First-principles data

Crystal; Space group; System; Functional; Remark; Result; lab value
SrCu2Zn; R-3m; -; SevenNet-l3i5 (machine-learned potential); -; lowest q = 0 optical phonon frequency ν_opt (minus sign if imaginary) 62.45 cm-1; -
Mg4ZrAg; P4/mmm; -; PBEsol; -; "ρ0λ within the basal plane 11.09 10⁻¹⁶ Ω m²; ρλ product along [001] 39.95 10⁻¹⁶ Ω m²; Poisson's ratio νH in the Hill approximation 0.246; longitudinal sound velocity vl (polycrystalline) 5.034 km s⁻¹; speed of sound (shear waves, polycrystal) 2.921 km s⁻¹; Debye temperature from elastic wave velocities 353.4 K"; -
monoclinic TiPt2S3Se3; Cm, monoclinic; -; r2SCAN+D3(BJ); -; volume per atom 20.5 Å3/atom; -
L10 NiPd; P4/mmm; -; PBEsol; -; "DOS within ~0.2 eV of EF 1.639 states/eV per atom; Fermi-surface average of vF 2.799 10⁵ m/s; spin polarisation in the vicinity of the Fermi level -74.07 %; shear modulus (VRH average) 81.50 GPa; Young's modulus (Voigt–Reuss–Hill average) 216.4 GPa; c11 319.1 GPa"; -
cubic YGaF6; Fm-3m, cubic; -1% isotropic strain within the (001) plane; r²SCAN; -; "lowest q = 0 optical phonon frequency ν_opt (minus sign if imaginary) -69.87 cm-1; ε∞ (isotropic average) 1.969; long-wavelength index of refraction (isotropic average) 1.403; birefringence (ne − no) 0.001"; -
monoclinic Pd5Cd; P2/m, monoclinic; -; HSE06; -; calculated band gap 0.00 eV; -
tetragonal NaCdPSe4; I-4, tetragonal; -; DSH; -; calculated band gap 3.74 eV; -
V2WO8; Cm; -; HSE06; -; calculated band gap 2.67 eV; -
hexagonal chromium disilicide; -; -1% isotropic strain within the (0001) plane; PBEsol; -; volume per atom 11.4 Å3/atom; unstrained CrSi2 (P6422): volume 12.02 Å³/atom (diffraction)
tetragonal NbSiAs; P4/nmm, tetragonal; fixed NbSiSb cell; PET-MAD-S 1.6 (machine-learned potential); without LO-TO splitting; top zone-centre optical mode 309 cm-1; -
rhombohedral vanadium diselenide; R-3m, rhombohedral; -; rVV10; -; lowest q = 0 optical phonon frequency ν_opt (minus sign if imaginary) 133.0 cm-1; -
cubic Ca3InN; Pm-3m, cubic; -; r2SCAN+D3(BJ); -; formation energy from the elements -0.83 eV atom⁻¹; -
α-molybdenum ditelluride; -; ε_[0001] = +2%, uniaxial; HSE06; -; calculated minimum direct band gap 1.436 eV; MoTe2 (P63/mmc): smallest direct gap 1.06 eV (roughly, as the A exciton's energy, at an unstated temperature, by spectroscopic ellipsometry, on exfoliated multilayer flakes)
trigonal LaY2LuO6; P3m1, trigonal; -; MACE-MPA-0 (machine-learned potential); without LO-TO splitting; top zone-centre optical mode 555 cm-1; -
monoclinic CdSnGeZnSe4; Pm, monoclinic; -; HSE06; -; electron band mass 0.29 m0; -
orthorhombic Mo2VSi3; Amm2, orthorhombic; -; PBEsol; -; volume per atom 13.6 Å3/atom; -
monoclinic V10CuAg; C2/m, monoclinic; -; PBEsol; -; "DOS within ~0.4 eV of EF 1.095 states/eV per atom; shear modulus (VRH average) 66.99 GPa; Young's modulus (Voigt–Reuss–Hill average) 179.6 GPa; frequency of the highest optical mode at Γ in the computed cell 300.5 cm-1; Poisson's ratio νH in the Hill approximation 0.341; longitudinal sound velocity vl (polycrystalline) 6.218 km s⁻¹"; -
tetragonal AgIn3Sb2Te2; P-4m2, tetragonal; +1% isotropic strain within the (001) plane; PET-OMAD-S+D3(BJ) (machine-learned potential); -; "strain-induced change in total energy 1.035 meV/atom; average in-plane stress (tensile positive) 0.473 GPa"; -
monoclinic AuAsTe4; C2/m, monoclinic; under 6 GPa pressure; SCAN+rVV10; -; volume per atom 24.2 Å3/atom; -
monoclinic MnHgSeTe; Cm, monoclinic; -; r²SCAN; -; volume per atom 30.2 Å3/atom; -
orthorhombic ruthenium diboride; -; +0.5% isotropic strain within the (100) plane; HSE06; -; volume per atom 8.9 Å3/atom; unstrained RuB2 (Pmmn): volume 8.97 Å³/atom (diffraction)
MgZn5S3Se3; P3m1; +2.4% biaxial strain in the (0001) plane; MACE-MPA-0 (machine-learned potential); -; volume per atom 23.3 Å3/atom; -
tetragonal Ag8In; I4/mmm, tetragonal; -; PET-OMat-S (machine-learned potential); -; "c44 31.76 GPa; Poisson's ratio νH in the Hill approximation 0.385; longitudinal sound velocity vl (polycrystalline) 3.405 km s⁻¹; speed of sound (shear waves, polycrystal) 1.471 km s⁻¹; Debye temperature from elastic wave velocities 187.7 K"; -
orthorhombic PtAlO4; Cmmm, orthorhombic; -; HSE06; -; DOS within ~0.2 eV of EF 0.325 states/eV per atom; -